Simulation summary

Crystal; Symmetry; Case; Theory; Remark; Volume [Å³/atom]; measured
SiN2; Pa-3; -; DFT-LDA; -; 7.2; -
calcite-type GaBO3; R-3c; -; DFT-LDA; -; 8.5; volume 8.53 Å³/atom (100 K, diffraction)
zinc-blende ZnS; -; -; LDA+U; -; 17.8; volume 19.78 Å³/atom (diffraction)
CdB2ZrS3O3; P1, No. 1; -; SCAN+rVV10; -; 16.6; -
ordered GeS0.375Se0.5Te0.125; R3m, No. 160; -; DFT (PBEsol); doubtful: it relaxed to a cell whose proportions differ from the given one's by over 8%; 21.4; -
IrRu; C2/m; -; optB86b-vdW; -; 13.9; -
V2GaC; P63/mmc, No. 194; under biaxial strain of +1.5% in the (0001) plane; r2SCAN+SOC; -; 12.0; -
Sn2Sb2Te4Se; Cm, No. 8; -; r2SCAN meta-GGA; -; 33.0; -
KAgMgS2; P2/c, No. 13; -; DFT-LDA; doubtful: it relaxed to a cell whose proportions differ from the given one's by over 8%; 23.5; -
AuCu; R-3m, No. 166; -; EAM (force field); -; 14.7; AuCu (P4/mmm): volume 14.39 Å³/atom (diffraction)
LiAu (lithium auride); P4/nmm, No. 129; superlattice, 4/4 stacking; PET-OMAD-S (machine-learned potential); -; 17.1; -
GaAl3P2As2; Cmm2; -; HSE06 hybrid DFT; -; 21.7; -
AlB2N3; Imm2, No. 44; external pressure of 8 GPa; DFT (PBEsol); -; 7.1; -
ordered W0.5Mo0.5S1.75Se0.25; P3m1, No. 156; under biaxial strain of -1.5% in the (0001) plane; HSE06+D3(BJ); -; 16.5; -
SrLa2S2F4; I4/mmm; -; DFT (PBEsol); -; 17.6; -
ordered FrCs1.5Rb0.5H3; Cm, No. 8; -; HISS; -; 31.7; -
ordered Zn0.5Hg0.5S; Pmn21, No. 31; under biaxial strain of -1.5% in the (001) plane; DFT (PBEsol); -; 23.1; -
Au6Bi3Te2Se; Cm, No. 8; -; r2SCAN meta-GGA; -; 24.5; -
Pd2InF8; C2/m, No. 12; uniaxial [010] strain of -1%; DFT-LDA; -; 12.4; -
ZrIrCoAl; F-43m, No. 216; under biaxial strain of +2.4% in the (001) plane; vdW-DF-cx; -; 15.2; -
WZ indium phosphide; -; uniaxial [1-100] strain of +1%; GFN1-xTB (tight binding); -; 26.8; unstrained InP (F-43m): volume 25.27 Å³/atom (diffraction)
TiTa2Sb; Ama2, No. 40; -; DFT (PBEsol); -; 17.7; -
ordered Hg0.8Cd0.2Se0.8Te0.2; Imm2, No. 44; -; Stillinger-Weber (force field); -; 29.2; -
Au4Si; I-42m; -; r2SCAN+D3(BJ); -; 17.7; -
ZnBiI; Cmcm, No. 63; uniaxial [001] strain of +0.8%; DFT-LDA; -; 34.1; -
GaAl3BP5; R3m; +1% biaxial strain in the (0001) plane; r2SCAN meta-GGA; -; 19.1; -
CaTi2O5; C2, No. 5; -; DFT (PBEsol); -; 11.7; -
FrAgF5; C2/m, No. 12; -; DFT (PBEsol); -; 18.6; -
ordered NbAs0.125P0.875; Cmm2, No. 35; external pressure of 12 GPa; r2SCAN meta-GGA; -; 15.3; -
InB3Sb2As2; Amm2, No. 38; -; MACE-MPA-0 (machine-learned potential); -; 19.5; -
Ta4Mo; R-3m, No. 166; -; PET-OMAD-S (machine-learned potential); -; 17.1; -
KGaSe2; I-42d, No. 122; -; r2SCAN meta-GGA; -; 28.9; -